| crystal | symmetry | system | method | result | measured |
|---|---|---|---|---|---|
| TiNbCu₄(1 1 0) slab | #38 | 3.8 Å slab | WC | calculated band gap 0.0 eV | - |
| Pd | - | - | BLYP | near-Fermi-level density of states (DOS, window half-width ≈ 0.2 eV) 2.087 states/eV per atom; mean carrier speed at the Fermi energy 2.931 10⁵ m/s | - |
| In₂GaAl₂As₅(112̄0) slab | #160 | 8.3 Å slab | DFT-PBEsol | electron affinity 4.1 eV | - |
| MgCd₂Hg₃Te₆ | #156 | - | DFT-r2SCAN | unit cell dimension a 4.639 Å; lattice constant c 22.63 Å | - |
| SnSi3C4 | P-43m | B substituting for C, 1 in 16 | DFT-r2SCAN | unit cell dimension a 4.545 Å; average of the 4 shortest interatomic distances from the doping site 2.037 Å; volume change per atom 1.255 % | - |
| Ga₃SbS₄ | #139 | - | MACE-MPA-0 (machine-learned potential) | Hill-averaged shear modulus GH 22.75 GPa; Hill-averaged Young's modulus 60.32 GPa; elastic stiffness constant C11 120.6 GPa; elastic stiffness constant C12 33.40 GPa; elastic stiffness constant C13 28.12 GPa; elastic stiffness constant C33 100.4 GPa | - |
| Ti | Fm-3m | (001) surface, 8.2 Å film | DFT-PBEsol | near-Fermi-level density of states (DOS, window half-width ≈ 0.2 eV) 1.848 states/eV per atom | - |
| In₂AlN₃ | #36 | - | DFT-PBEsol | volume per atom 14 A^3/atom | - |
| TiNb2Co4Al5 | Pm | - | DFT-PBEsol | mass per unit volume 6.181 g cm⁻³; average nearest-neighbour interatomic distance 2.554 Å; unit cell dimension a 5.366 Å; b lattice parameter 3.730 Å; lattice constant c 8.529 Å; β angle of the conventional unit cell 108.0 ° | - |
| TiZrNTe₂ | #160 | two-dimensional crystal, 1-layer slab | DFT (LDA) | ΔHf -1.2 eV atom⁻¹ | - |
| rock salt MgS(0 0 1) slab | #225 | 7.8 Å slab | DFT-PBE | average nearest-neighbour interatomic distance 2.561 Å; separation of the film's two opposite outermost atomic planes 5.356 Å; shortest interatomic distance 2.506 Å | - |
| TaGe2 | P6222 | - | DFT-PBE | volume per atom 16 A^3/atom | volume = 15.79 Å³/atom (diffraction) |
| Al₃PAs₂(1 0 0) slab | #119 | 9.9 Å slab | DFT-HSE06 | calculated band gap 1.4 eV | - |
| BiSb3Se6 | - | sheet | DFT-PBEsol | average nearest-neighbour interatomic distance 2.804 Å; geometric thickness (center to center of the outermost atoms) 6.901 Å; unit cell dimension a 4.022 Å; b lattice parameter 6.983 Å; avg. distance from Se to its 3 NNs 2.856 Å | - |
| FePd | #166 | - | PET-OMat-S (machine-learned potential) | frequency of the lowest Γ-point optical mode (negative values denote imaginary frequencies) 109.3 cm-1 | - |
| CuSe | #59 | two-dimensional crystal, layer count 3 | PBE+D3 | near-Fermi-level density of states (DOS, window half-width ≈ 0.2 eV) 0.431 states/eV per atom | - |